Within PET-OMat-S (machine-learned potential), tetragonal Ni$_6$PtMn (P4/mmm) (remark: without LO-TO splitting) is found to have a highest-frequency Γ mode without LO–TO splitting of 267 cm-1.
Within PET-OMAD-S (machine-learned potential), tetragonal Ga$_4$Ag$_3$ (I4/mmm) (remark: without LO-TO splitting) is found to have a highest-frequency Γ mode without LO–TO splitting of 159 cm-1.
trigonal Al$_3$NP$_2$ (P3m1) was studied in PET-MAD-S 1.6 (machine-learned potential) (remark: without LO-TO splitting), where its highest-frequency Γ mode without LO–TO splitting equals 690 cm-1.
Within DFT (PBEsol), cubic MgCe (Pm-3m) (uniaxially strained by +2.4% along [001], zero transverse strain) (remark: without LO-TO splitting) is found to have a highest-frequency Γ mode without LO–TO splitting of 220 cm-1.
Within MACE-MPA-0 (machine-learned potential), monoclinic Ti$_2$Zr$_3$O$_{10}$ (C2/m) (remark: without LO-TO splitting) is found to have a highest-frequency Γ mode without LO–TO splitting of 699 cm-1.
Within GFN1-xTB (tight binding), rhombohedral Bi$_3$SbTe$_6$ (R-3m) (remark: without LO-TO splitting) is found to have a highest-frequency Γ mode without LO–TO splitting of 188 cm-1.
A sheet of BiSBr (+1.5% biaxial strain in its plane) was studied in r2SCAN meta-GGA (remark: without LO-TO splitting), where its highest-frequency Γ mode without LO–TO splitting equals 240 cm-1.
GeSiO4 (Cmmm) was studied in DFT (PBE) (remark: without LO-TO splitting), where its highest-frequency Γ mode without LO–TO splitting equals 846 cm-1.
Within GFN1-xTB (tight binding), rhombohedral Bi$_6$PbSe$_{10}$ (R-3m) (remark: without LO-TO splitting) is found to have a highest-frequency Γ mode without LO–TO splitting of 236 cm-1.
Within PET-OMat-S (machine-learned potential), HfWCN (R3m) (remark: without LO-TO splitting) is found to have a highest-frequency Γ mode without LO–TO splitting of 691 cm-1.
Within DFT (PBEsol), trigonal PdTe$_2$ (P-3m1) (ε_[1-100] = -2%, uniaxial) (remark: without LO-TO splitting) is found to have a highest-frequency Γ mode without LO–TO splitting of 186 cm-1.
Within DFT-LDA, Sc2Ge2Te5 (P-3m1) (-3% biaxial strain in the (0001) plane, other dimensions held) (remark: without LO-TO splitting) is found to have a highest-frequency Γ mode without LO–TO splitting of 267 cm-1.
A two-dimensional crystal of CuI$_2$ was studied in PET-OMat-S (machine-learned potential) (remark: without LO-TO splitting), where its highest-frequency Γ mode without LO–TO splitting equals 184 cm-1.
In2AlP2As (P3m1) was studied in DFT (PBE) (remark: without LO-TO splitting), where its highest-frequency Γ mode without LO–TO splitting equals 409 cm-1.
α2-GaTi$_3$ was studied in DFT (PBE) (remark: without LO-TO splitting), where its highest-frequency Γ mode without LO–TO splitting equals 279 cm-1.
zinc blende BiGa (F-43m) (-3% equibiaxial strain in (110)) was studied in DFT (PBE) (remark: without LO-TO splitting), where its highest-frequency Γ mode without LO–TO splitting equals 181 cm-1.
Within MACE-MPA-0 (machine-learned potential), θ-Al$_2$O$_3$ (+1.12% shear deformation between [001] and [010]) (remark: without LO-TO splitting) is found to have a highest-frequency Γ mode without LO–TO splitting of 795 cm-1. Experiment gives unstrained Al2O3 (corundum, R-3c) a highest zone-centre phonon of 751 cm⁻¹ (ceramic, Raman backscattering).
monoclinic AlY$_3$O$_6$ (Cm) was studied in MACE-MPA-0+D3(BJ) (machine-learned potential) (remark: without LO-TO splitting), where its highest-frequency Γ mode without LO–TO splitting equals 755 cm-1.
trigonal CeSrO$_3$ (P3m1) was studied in MACE-MPA-0 (machine-learned potential) (remark: without LO-TO splitting), where its highest-frequency Γ mode without LO–TO splitting equals 492 cm-1.
A two-dimensional crystal of TaSe$_2$ (+2% in-plane uniaxial strain perpendicular to the shortest lattice vector, other dimensions fixed) was studied in DFT (PBE) (remark: without LO-TO splitting), where its highest-frequency Γ mode without LO–TO splitting equals 248 cm-1.
rhombohedral MoTiN$_2$ (R-3m) was studied in MACE-MPA-0 (machine-learned potential) (remark: without LO-TO splitting), where its highest-frequency Γ mode without LO–TO splitting equals 454 cm-1.
Within DFT (PBE), rock-salt BaTe (Fm-3m) (+2.4% uniaxial strain along [001]) (remark: without LO-TO splitting) is found to have a highest-frequency Γ mode without LO–TO splitting of 92 cm-1.
Within DFT (PBEsol), rock salt YbSe (Fm-3m) (+1% equibiaxial strain in (001)) (remark: without LO-TO splitting) is found to have a highest-frequency Γ mode without LO–TO splitting of 141 cm-1.
rock salt TiN (+1.2% equibiaxial strain in (001)) was studied in GFN1-xTB (tight binding) (remark: without LO-TO splitting), where its highest-frequency Γ mode without LO–TO splitting equals 309 cm-1.
Within DFT (PBEsol), orthorhombic AlGa$_3$P$_4$ (Pmm2) (remark: without LO-TO splitting) is found to have a highest-frequency Γ mode without LO–TO splitting of 442 cm-1.
Within GFN1-xTB (tight binding), In4SbP3 (P-43m) (+0.8% biaxial strain in the (001) plane) (remark: without LO-TO splitting) is found to have a highest-frequency Γ mode without LO–TO splitting of 323 cm-1.
NiAuIn (P63/mmc) was studied in PET-OMat-S (machine-learned potential) (remark: without LO-TO splitting), where its highest-frequency Γ mode without LO–TO splitting equals 185 cm-1.
Within DFT (PBEsol), rock salt NbC (at the lattice parameters of NbN) (remark: without LO-TO splitting) is found to have a highest-frequency Γ mode without LO–TO splitting of 592 cm-1. As measured, unstrained NbC (Fm-3m) has a zone-centre TO phonon of 17 THz (zone-centre optical mode, TO and LO not distinguished).
Within r2SCAN meta-GGA, cubic Pt$_2$Na (Fd-3m) (at the lattice parameters of NaAg$_2$) (remark: without LO-TO splitting) is found to have a highest-frequency Γ mode without LO–TO splitting of 156 cm-1.
Within MACE-MPA-0 (machine-learned potential), TiZn2 (Fd-3m) (remark: without LO-TO splitting) is found to have a highest-frequency Γ mode without LO–TO splitting of 274 cm-1.
Within rigid-ion Morse (force field), BaCaSn2O6 (P4/mmm) (remark: without LO-TO splitting) is found to have a highest-frequency Γ mode without LO–TO splitting of 790 cm-1.
trigonal Cr$_2$Mo$_4$CN (P-3m1) was studied in PET-OMat-S (machine-learned potential) (remark: without LO-TO splitting), where its highest-frequency Γ mode without LO–TO splitting equals 646 cm-1.